CdHg2S3 (space group I-4m2, no. 119), point defect Vac_{Cd}^×, 30-atom cell by HSE06 hybrid DFT => calculated widest gap near the Fermi level 1.045 eV, calculated gap between filled and empty levels 0.000 eV
In5Ga2N7 (space group I-4m2, no. 119), point defect Sn_{In} (site 1 of 3), 10% Sn by HSE06 hybrid DFT => calculated widest gap near the Fermi level 0.505 eV, calculated gap between filled and empty levels 0.000 eV
melilite-type Sr2MnGe2O7, point defect Vac_{O}^× (site 3 of 3), 48-atom cell by DD-PBE0 => calculated widest gap near the Fermi level 4.320 eV, calculated gap between filled and empty levels 4.320 eV, net spin moment of the cell 20 μB, largest spin moment on one atom 4.297 μB [measured: undoped Sr2MnGe2O7 (P-421m): band gap 3.5 eV (powder, diffuse reflectance)]
H-type La2Si2O7 (space group P-1, no. 2), point defect In_{La} (site 1 of 4), 1 in 8 by DFT (PBEsol) => calculated widest gap near the Fermi level 3.543 eV, calculated gap between filled and empty levels 3.543 eV
Li4NbFe3O12 (space group P2), Mn substituting for Fe (site 2 of 3), 1 in 6 by HSE06 hybrid DFT (remark: not the ground state; doubtful) => calculated widest gap near the Fermi level 0.429 eV
zero-dimensional perovskite Cs4PbBr6, point defect Au_{Pb}, 1 in 4 by HSE06 hybrid DFT => calculated widest gap near the Fermi level 2.439 eV, calculated gap between filled and empty levels 1.506 eV, net spin moment of the cell 1 μB, largest spin moment on one atom 0.406 μB [measured: undoped Cs4PbBr6 (R-3c): optical gap 3.6 eV (powder, 295 K, diffuse reflectance)]
ordered In0.875Ga0.125P0.375As0.625 (space group P1, no. 1) by B1WC => calculated widest gap near the Fermi level 0.751 eV, calculated gap between filled and empty levels 0.751 eV
LiLa2FeO6 (space group R-3, no. 148), point defect Pt_{Li}, 1 in 4 by DD-RSH-CAM (remark: not the ground state) => calculated widest gap near the Fermi level 1.742 eV, calculated gap between filled and empty levels 1.742 eV, net spin moment of the cell 15 μB, largest spin moment on one atom 3.856 μB
Pb6SSeTe4 (space group P1, no. 1), point defect Pb_{Te}^× (site 4 of 4), 36-atom cell by r2SCAN meta-GGA => calculated widest gap near the Fermi level 0.295 eV, calculated gap between filled and empty levels 0.000 eV
zinc blende HgTe, point defect Ge_{Hg}, 1 in 16 by ωB97X => calculated widest gap near the Fermi level 4.245 eV, calculated gap between filled and empty levels 4.245 eV [measured: undoped HgTe (zincblende, F-43m): band gap 0.0 eV (298 K, zero-gap, direct)]
CdPbO3 (space group R-3), N substituting for O, 1 in 18 by HSE12 => calculated widest gap near the Fermi level 1.228 eV, calculated gap between filled and empty levels 1.228 eV, net spin moment of the cell 1 μB, largest spin moment on one atom 0.812 μB
SnGe3Te4 (space group Pm), neutral Sn vacancy, 32-atom cell by r2SCAN+rVV10 => calculated widest gap near the Fermi level 0.565 eV, calculated gap between filled and empty levels 0.000 eV
Al2O3 (space group Pm, no. 6), point defect Cd_{Al} (site 6 of 6), 1 in 12 by HSE12s => calculated widest gap near the Fermi level 3.840 eV, calculated gap between filled and empty levels 1.606 eV, net spin moment of the cell 1 μB, largest spin moment on one atom 0.674 μB [measured: undoped Al2O3 (corundum (alpha), R-3c): optical gap 8.8 eV (300 K, optical spectroscopy)]
Mg2SiO4 (space group Cmc21), W substituting for Si, 1 in 10 by HSE06 hybrid DFT (remark: doubtful: the run may have ended in a false, metastable or unconverged electronic or spin state) => calculated widest gap near the Fermi level 2.141 eV, calculated gap between filled and empty levels 2.050 eV, net spin moment of the cell 2 μB [measured: undoped Mg2SiO4 (forsterite, Pnma): band gap 7.8 eV]
ordered In0.2Al0.8P0.4As0.6 (space group Imm2, no. 44) by HSE06 hybrid DFT => calculated widest gap near the Fermi level 1.902 eV, calculated gap between filled and empty levels 1.902 eV
ordered Hg0.25Zn0.75S (space group R3m, no. 160) by r2SCAN meta-GGA => calculated widest gap near the Fermi level 0.744 eV, calculated gap between filled and empty levels 0.744 eV
PtS2O8 (space group C2/m) by HSE06+D3(BJ) => calculated widest gap near the Fermi level 3.591 eV, calculated gap between filled and empty levels 3.591 eV
Cu2ZnSiSe2Te2 (space group Fmm2, no. 42), point defect Ge_{Si}, 1 in 4 by HSE06 hybrid DFT => calculated widest gap near the Fermi level 0.750 eV, calculated gap between filled and empty levels 0.750 eV
Zn3WN4 (space group I-42m, no. 121) by optPBE-vdW => calculated widest gap near the Fermi level 2.052 eV, calculated gap between filled and empty levels 2.052 eV [measured: Zn3WN4 (Pmn21): band gap 4.0 eV (powder, diffuse reflectance)]
ordered Rb0.8K0.2I (space group Immm, no. 71), point defect Vac_{I}^× (site 1 of 3), 30-atom cell by DD-r2SCANH => calculated widest gap near the Fermi level 4.224 eV, calculated gap between filled and empty levels 1.640 eV, net spin moment of the cell 1 μB, largest spin moment on one atom 0.025 μB
Na2TeO3 (space group P21/c, no. 14) by AM05 => calculated widest gap near the Fermi level 3.396 eV, calculated gap between filled and empty levels 3.396 eV
ceria (CeO2) by HSEsol => calculated widest gap near the Fermi level 3.571 eV, calculated gap between filled and empty levels 3.571 eV [measured: band gap 3.2 eV (fluorite, single crystal, UV-visible absorption)]
GaSi3C3N (space group Pm, no. 6), point defect P_{C} (site 2 of 3), 1 in 12 by MS0 => calculated widest gap near the Fermi level 2.891 eV, calculated gap between filled and empty levels 0.000 eV
SrPb3Ti4O12 (space group Amm2), In substituting for Pb (site 1 of 3), 1 in 6 by HSEsol (remark: doubtful) => calculated widest gap near the Fermi level 1.186 eV
SrCu2O2 (space group I41/amd, no. 141) by optPBE-vdW => calculated widest gap near the Fermi level 1.994 eV, calculated gap between filled and empty levels 1.994 eV [measured: band gap 3.3 eV (tetragonal, direct)]
ordered Cd0.5Zn0.5Te (space group P1, no. 1), point defect Ga_{Zn} (site 3 of 4), 1 in 8 by r2SCAN meta-GGA => calculated widest gap near the Fermi level 0.947 eV, calculated gap between filled and empty levels 0.000 eV
cubic double perovskite Sr2AlNbO6, point defect Sb_{Nb}, 1 in 4 by WC => calculated widest gap near the Fermi level 2.997 eV, calculated gap between filled and empty levels 2.997 eV
K2SiP2 (space group Ibam, no. 72), point defect Ge_{Si}, 1 in 6 by r2SCAN meta-GGA => calculated widest gap near the Fermi level 1.419 eV, calculated gap between filled and empty levels 1.419 eV
ordered Ga0.625Al0.375Se0.875S0.125 (space group P3m1, no. 156) by DD-r2SCANH => calculated widest gap near the Fermi level 2.039 eV, calculated gap between filled and empty levels 2.039 eV
tetragonal SrTiO3, point defect Bi_{Sr}, 1 in 8 by HSE06 hybrid DFT => calculated widest gap near the Fermi level 3.404 eV, calculated gap between filled and empty levels 0.000 eV [measured: undoped SrTiO3 (perovskite, I4/mcm): band gap 3.26 eV (single crystal, 3 K, optical absorption)]
ordered Sc0.25In0.25Ga0.5N (space group C2/m, no. 12), point defect Si_{Ga}, 1 in 8 by HSE06 hybrid DFT => calculated widest gap near the Fermi level 2.489 eV, calculated gap between filled and empty levels 0.000 eV
Ca5CoO6 (space group C2/m, no. 12) by HSE06 hybrid DFT => calculated widest gap near the Fermi level 4.136 eV, calculated gap between filled and empty levels 4.136 eV, largest spin moment on one atom 2.731 μB